Simulation summary

Compound & Space group & Case & measured & Theory & Result \\
\hline
chalcopyrite silver gallium sulfide & - & - & a = 5.755, c = 10.28 Å (chalcopyrite, 298 K), density 4.702 g/cm³ (298 K) & HSE06 hybrid DFT & lattice constant a 5.761 Å; density 4.623 g/cm³; mean distance to the nearest neighbour 2.359 Å \\
TaWN2 & Imm2 & - & - & r2SCAN meta-GGA & lattice constant a 2.905 Å; lattice constant b 11.50 Å; lattice constant c 5.012 Å; density 15.59 g/cm³; mean distance to the nearest neighbour 2.203 Å \\
RuRhCo2Al4 & I4/mmm & - & - & r2SCAN meta-GGA & lattice constant a 4.122 Å; lattice constant c 11.57 Å; density 7.259 g/cm³; mean distance to the nearest neighbour 2.504 Å; shortest distance from Ru to its first shell of neighbours 2.545 Å; longest distance from Ru to its first shell of neighbours 2.545 Å \\
wurtzite-stannite Cu2HgGeS4 & Pmn2_1 & under an applied pressure of 12 GPa & Cu2HgGeS4 (Pmn21): a = 7.688, b = 6.556, c = 6.314 Å (X-ray powder diffraction, on the paper's own axes); Cu2HgGeS4 (wurtz-stannite, Pmn21) at ambient pressure: density 5.526 g/cm³ (300 K, X-ray) & HSE06 hybrid DFT & lattice constant a 7.438 Å; lattice constant b 6.254 Å; lattice constant c 6.122 Å; density 6.164 g/cm³; mean distance to the nearest neighbour 2.216 Å; shortest distance from Ge to its first shell of neighbours 2.171 Å \\
Ni3Sb & P6_3/mmc & - & - & r2SCAN meta-GGA & lattice constant a 5.233 Å; lattice constant c 4.237 Å; density 9.844 g/cm³; mean distance to the nearest neighbour 2.565 Å; shortest distance from Sb to its first shell of neighbours 2.617 Å; longest distance from Sb to its first shell of neighbours 2.625 Å \\
HfZr3O8 & R-3m & - & - & r2SCAN meta-GGA & lattice constant a 3.593 Å; lattice constant c 35.21 Å; density 7.342 g/cm³; mean distance to the nearest neighbour 2.196 Å \\
Sb2As2Se3Te3 & R3m & - & - & rev-vdW-DF2 & lattice constant a 4.065 Å; lattice constant c 57.91 Å; density 6.091 g/cm³; mean distance to the nearest neighbour 2.874 Å \\
A15 V3Ir & - & - & a = 4.785 Å (Cr3Si type) & DFT (PBEsol) & lattice constant a 4.739 Å; density 10.77 g/cm³; mean distance to the nearest neighbour 2.439 Å \\